DFT results

Ga3P2As (P3m1) | DFT (PBEsol) | volume: 20.9 Å³/atom
SnGeBi₂Sb₂Te₈ (P2, no. 3) | r2SCAN meta-GGA | computed band gap: 0.19 eV
GaFeO₂Cl₂, 2D form | DFT (PBEsol) (remark: doubtful) | ionization energy: 6.65 eV
Ta₂O₅ (Cmmm, no. 65), +1.6% uniaxial strain along [100] | r2SCAN meta-GGA | hole mass (harmonic mean over directions): 2.143 m_e | energy relative to the unstrained cell: 2.952 meV/atom | uniaxial stress, positive in tension: 4.399 GPa
InAlO3 (R3m) | PBE+D3(BJ) (remark: doubtful) | hole mass (harmonic mean over directions): 1.516 m_e
argutite (GeO₂), -1% uniaxial strain along [100] | DFT-LDA | volume: 9.0 Å³/atom; vs experiment: unstrained GeO2 (P42/mnm): volume 9.23 Å³/atom (diffraction)
LiAuBrI (P3m1, no. 156) | PBE+D3(BJ) | energy of formation: -0.77 eV/atom
HgMgSnSe2S2 (C2) | DFT (PBE) | hole mass (harmonic mean over directions): 0.401 m_e
Ni₃FeB₄ (Cm, no. 8), +1.5% shear strain between [010] and [001] | DFT (PBEsol) | density of states within about 0.2 eV of the Fermi level: 0.388 states/eV per atom | spin polarisation near the Fermi level: 19.43 % | largest spin moment on one atom: 0.432 μB | energy relative to the unstrained cell: 0.873 meV/atom | shear stress: 2.384 GPa
NbNa₃O₈ (I-42m, no. 121), -1% biaxial strain in the (001) plane | DFT (PBE) | volume: 12.9 Å³/atom
Ta₂ZrN₃ (C2/m, no. 12) | optB88-vdW | density of states within about 0.4 eV of the Fermi level: 0.389 states/eV per atom
HgNa₂O₂ (I4/mmm, no. 139) | GLLB-SC | computed band gap: 3.89 eV
La3Ti2N3O4 (I-4m2) | r2SCAN meta-GGA | lattice constant a: 3.929 Å | lattice constant c: 20.71 Å | density: 6.425 g/cm³ | mean distance to the nearest neighbour: 2.147 Å
TiSnPb₂O₆ (P4/mmm, no. 123) | DFT (PBE) | energy of formation: -1.79 eV/atom
L10 VIr (P4/mmm), +0.75% biaxial strain in the (001) plane | DFT (PBEsol) | density of states within about 0.2 eV of the Fermi level: 1.083 states/eV per atom | mean Fermi velocity: 4.380 10⁵ m/s | energy relative to the unstrained cell: 1.640 meV/atom | mean in-plane stress, positive in tension: 3.130 GPa
Al₃InZn₂O₈ (Cm, no. 8), -4.5% biaxial strain in the (100) plane | DFT (PBE) | computed band gap: 2.17 eV
natisite-type TiLi₂GeO₅, at 15 GPa | mBJ (remark: doubtful) | hole mass (harmonic mean over directions): 3.266 m_e
L12 PtFe₃ (Pm-3m, no. 221) | DFT (PBE) | net moment: 2.18 μB/atom; vs experiment: Fe0.75Pt0.25 (alloy, Fm-3m): saturation moment per atom 2.02 μB (experiment)
GeBiSbS₄ (I-4m2, no. 119) | PW91 (remark: without LO-TO splitting) | top optical phonon: 215 cm-1
Fe₂YB₂ (I4/mmm, no. 139), -4.5% biaxial strain in the (100) plane, other dimensions held | DFT (PBE) | mean distance to the nearest neighbour: 2.149 Å | shortest distance from Fe to its first shell of neighbours: 1.984 Å | longest distance from Fe to its first shell of neighbours: 2.036 Å
WZr₄C₅ (R-3m, no. 166), +1.2% uniaxial strain along [0001] | CHGNet 0.3.0 (machine-learned potential) | energy relative to the unstrained cell: 1.167 meV/atom | uniaxial stress, positive in tension: 2.570 GPa
ordered Sn₁.₅Ge₀.₅C (Cm, no. 8) | PET-OMat-S (machine-learned potential) | shear modulus (Hill average): 47.05 GPa | Young's modulus (Hill average): 117.7 GPa | Poisson's ratio (Hill average): 0.251 | Vickers hardness (empirical estimate): 7.105 GPa | longitudinal speed of sound in a polycrystal: 4.769 km/s | transverse speed of sound in a polycrystal: 2.751 km/s
MoNb₇N₈ (Pmm2, no. 25) | DFT (PBE) | energy of formation: -1.03 eV/atom
WMo (R3), -3.6% biaxial strain in the (10-10) plane, other dimensions held | r2SCAN meta-GGA | density of states within about 0.2 eV of the Fermi level: 0.453 states/eV per atom | energy relative to the unstrained cell: 96.62 meV/atom | mean in-plane stress, positive in tension: -28.61 GPa